DFT (PBEsol) gives MgCd2Ir2Ag (I4mm) an average DOS within approximately ±0.4 eV of the Fermi level of 0.494 states/eV per atom, an ω_max(Γ) of the simulation cell of 295.7 cm^-1 and a mixing energy relative to Mg₃Ir₂Ag and Cd₃Ir₂Ag in the P4/mmm structure of -6.636 meV atom⁻¹.

SG4 predicts that ordered In₀.₇₅Ga₀.₂₅P₀.₅Sb₀.₅ (R3m, rhombohedral) ((0001) biaxial strain, ε = +3.6%) has a V/N of 29.6 Å³/atom.

MACE-MPA-0 (machine-learned potential) gives magnesium ruthenium arsenide (MgRuAs) (P4/nmm, tetragonal) an incompressibility of 101 GPa.

HSEsol gives intermetallic CrIr₅ (Cmmm, orthorhombic) a V/N of 13.6 Å³/atom.

rVV10 gives ordered W₀.₅Mo₀.₅S₂ (Cm, monoclinic) a V/N of 18.5 Å³/atom.

r2SCAN meta-GGA gives Ca2Cu3Ga (Cm) a V/N of 18.8 Å³/atom.

r2SCAN meta-GGA predicts that Nb1 Sb1 Si1 (P4/nmm, tetragonal) has a V/N of 18.3 Å³/atom.

DFT (PBEsol) predicts that Ga6 N5 P1 (P31m, trigonal) has a direction-averaged hole mass mh (harmonic mean) of 0.401 m_e, a Hill shear modulus of 91.35 GPa, a VRH Young's modulus of 230.4 GPa, an elastic constant C11 of 291.7 GPa and an elastic constant C12 of 106.7 GPa.

revTPSS predicts that Sc6 Si1 Sn2 Te3 (C2/m, monoclinic) (at a pressure of 0.5 GPa) has a calculated bandgap of 0.00 eV.

BLYP predicts that YVN2 (R-3m) has an average DOS within approximately ±0.2 eV of the Fermi level of 0.584 states/eV per atom and a mean carrier speed at the Fermi energy of 2.518 10⁵ m/s.

r²SCAN+SOC predicts that Al3 Cl4 O4 V1 (Fmm2, orthorhombic) has a net magnetic moment μ of 0.17 Bohr magnetons per atom.

MACE-MPA-0 (machine-learned potential) predicts that ordered Ta₀.₅Nb₀.₅W₂ (Cmm2, orthorhombic) (remark: without LO-TO splitting) has a highest-frequency Γ mode without LO–TO splitting of 195 cm^-1.

r²SCAN+rVV10 predicts that TiIrCoAl (F-43m) has a V/N of 13.3 Å³/atom.

SevenNet-0 (machine-learned potential) predicts that calcium indium oxide (Ca₃InO) (Pm3̄m, cubic) has an E_form of -1.52 eV atom⁻¹.

DFT-LDA gives calcium cadmium silicide (CaCdSi) (P6₃/mmc, hexagonal) a V/N of 21.8 Å³/atom.

DFT (PBEsol) gives intermetallic Nb₂Pd (P4/nmm, tetragonal) an E_form of -0.23 eV atom⁻¹.

MACE-MPA-0 (machine-learned potential) gives intermetallic YAg₂Al₃ (P6/mmm, hexagonal) an elastic constant C44 of 51.32 GPa, a polycrystalline Poisson's ratio ν (Hill average) of 0.272, a polycrystalline longitudinal elastic wave velocity vl of 5.430 km s⁻¹, a polycrystalline shear wave velocity of 3.037 km s⁻¹ and a Debye temperature ΘD from the average sound velocity of 377.9 K.

vdW-DF3-opt1 gives lanthanum indium fluoride (LaInF₆) (Fm3̄m, cubic) a polycrystalline Poisson's ratio ν (Hill average) of 0.347.

r²SCAN+SOC predicts that hcp elemental cadmium (at a pressure of 3 GPa) has a V/N of 20.8 Å³/atom. Experimentally, Cd (P63/mmc) at ambient pressure has a volume of 21.59 Å³/atom (diffraction).

DFT (PBEsol) gives Co2RuAl3 (P4/mmm) (remark: without LO-TO splitting) a highest-frequency Γ mode without LO–TO splitting of 415 cm^-1.

DFT (PBEsol) gives ordered Sc₀.₂₅Ga₀.₂₅Al₀.₅N (Pmm2, orthorhombic) ((001) biaxial strain, ε = -1%) (remark: without LO-TO splitting) a highest-frequency Γ mode without LO–TO splitting of 698 cm^-1.

HSE12 predicts that intermetallic V₂MoAu (P4/nmm, tetragonal) has an average DOS within approximately ±0.2 eV of the Fermi level of 0.470 states/eV per atom.

DFT (PBEsol) predicts that rhombohedral elemental antimony ((112̄0) biaxial strain, ε = -1%) has a lowest zone-centre optic mode frequency (negative when imaginary) of 80.74 cm^-1.

PET-OMAD-S (machine-learned potential) gives As1 Bi4 P1 S1 Se3 (Cm, monoclinic) an incompressibility of 37 GPa.